ordered Al0.25Ga0.75N (space group I-42m)
functional: PBEsol
calculated direct band gap: 2.272 eV
observed: Al0.25Ga0.75N (alloy, P63mc): band gap = 3.95 eV (film, 106 nm, 300 K, spectroscopic ellipsometry)

Ga2CuLiSe2S2 (space group C2)
functional: DD-RSH-CAM
calculated direct band gap: 3.149 eV

Hg2Te2Se3S (space group Cm), -0.75% biaxial strain in the (001) plane
functional: rVV10
calculated direct band gap: 0.390 eV

Rb3CsTeHI (space group Imm2), +1.5% shear strain between [100] and [010]
functional: r²SCAN
calculated direct band gap: 2.539 eV

Ba3STe2 (space group I4/mmm)
functional: PBEsol+D3
calculated direct band gap: 1.577 eV

ordered Sn0.75Ge0.25Se (space group Cm), at 0.5 GPa
functional: HSE06
calculated direct band gap: 1.336 eV

InCl (space group Cmcm), +1.5% biaxial strain in the (001) plane, other dimensions held
functional: LMBJ
calculated direct band gap: 1.884 eV

MoZnN2 (space group P63mc)
functional: HSE06
calculated direct band gap: 2.022 eV

ordered Cs0.5Rb2.5AuBr2 (space group C2/m), -1.5% biaxial strain in the (001) plane, other dimensions held
functional: optB88-vdW
calculated direct band gap: 3.280 eV

BaAgSeF (space group P4/nmm), +2% uniaxial strain along [100]
functional: HSE06
calculated direct band gap: 2.175 eV
strain energy: 1.945 meV per atom
axial stress under uniaxial loading (tensile positive): 1.374 GPa

Mg3ZnS4 (space group R-3m)
functional: LDA
calculated direct band gap: 1.821 eV

SiS2-type BeI2
functional: rev-vdW-DF2
calculated direct band gap: 3.896 eV

ZnO
functional: HISS
calculated direct band gap: 3.475 eV
observed: band gap = 3.4 eV

6H-SiC, -0.5% biaxial strain in the (10-10) plane
functional: PBEsol+D3(BJ)
calculated direct band gap: 2.998 eV
observed: unstrained SiC (3C, F-43m): smallest direct gap = 6.0 eV (298 K)

NaSeO4 (space group P-1)
functional: PBEsol
calculated direct band gap: 3.035 eV

AgKSiF6 (space group P312)
functional: rSCAN
calculated direct band gap: 3.846 eV

HfSeH2 (space group R3m), on the lattice of HfSH2
functional: HSE06
calculated direct band gap: 1.227 eV

SnBaNa2Cl6 (space group R3)
functional: LDA
calculated direct band gap: 3.470 eV

Mg4Se3O (space group P-43m), on the lattice of Mg4Te3O
functional: r²SCAN
calculated direct band gap: 1.456 eV

GaIn2AlN4 (space group I-4)
functional: CAM-B3LYP
calculated direct band gap: 4.960 eV

CaCd2Zn2Te5 (space group R3m), -1.5% uniaxial strain along [0001]
functional: HSE06
calculated direct band gap: 1.597 eV
strain energy: 1.405 meV per atom
axial stress under uniaxial loading (tensile positive): -0.866 GPa

AuNa3O (space group Pm-3m)
functional: TASK
calculated direct band gap: 2.239 eV

PbGeSeTe (space group R3m), on the lattice of PbSnSeTe
functional: HSE06
calculated direct band gap: 1.091 eV

AlCa2NO2 (space group Cmc21)
functional: r2SCAN+D3(BJ)
calculated direct band gap: 2.936 eV